Computed values

formula  symmetry  case  functional  remark  result  expt.
HfO6RuSr2  P4/mmm  -  SevenNet-0 (machine-learned potential)  -  heat of formation -2.57 eV/atom  -
HfTe4W  P-6m2  at the lattice parameters of WReTe4  rev-vdW-DF2  -  density of states within about 0.2 eV of the Fermi energy 0.344 states/eV per atom  -
Co2NiSi6  I4/mmm  +2.4% biaxial strain in the (001) plane, other dimensions held  r2SCAN meta-GGA  -  density of states within about 0.2 eV of the Fermi energy 0.236 states/eV per atom; strain energy per atom 17.83 meV per atom; average in-plane normal stress (+ tensile, − compressive) 8.869 GPa  -
Na3AlP2  C2/c  -4.5% biaxial strain in the (001) plane, other dimensions held  r2SCAN meta-GGA  -  orientationally averaged effective hole mass (harmonic average) 1.449 mₑ; average in-plane normal stress (+ tensile, − compressive) -3.818 GPa  -
CoLi2Mn2O8  C2/m  -  DFT (PBEsol)  doubtful  volume per atom 10.0 Å³ per atom  -
Co2Ru3  P-3m1  -  DFT (PBEsol)  doubtful: it includes the strain energy of another functional's geometry  heat of formation 0.61 eV/atom  -
zincblende zinc sulfide  F-43m  +1% uniaxial strain parallel to [110]  WC  -  volume per atom 19.7 Å³ per atom  unstrained ZnS (F-43m): volume 20.51 Å³/atom (diffraction)
MgO2Sn  P3m1  -  vdW-DF2  doubtful: it includes the strain energy of another functional's geometry  heat of formation -1.94 eV/atom  -
lead sesquioxide  Cmcm  +2% uniaxial strain parallel to [100]  DFT (PBEsol)  doubtful  orientationally averaged effective hole mass (harmonic average) 1.334 mₑ  -
Co3NiSi4  R3  at a pressure of 3 GPa  DFT (PBEsol)  -  volume per atom 10.5 Å³ per atom  -
ordered Ge0.125Si0.875  Amm2  at the lattice parameters of SnSi7  GFN1-xTB (tight binding)  without LO-TO splitting  highest Γ-point phonon frequency 417 1/cm  -
Ni8GeSi7  Cm  -0.5% biaxial strain in the (001) plane  DFT (PBEsol)  -  lattice parameter a 11.07 Å; unit-cell parameter b 6.652 Å; unit-cell parameter c 5.179 Å; mass density 6.435 g cm⁻³; mean NN distance 2.271 Å; minimum first-shell distance around Ni 2.251 Å  -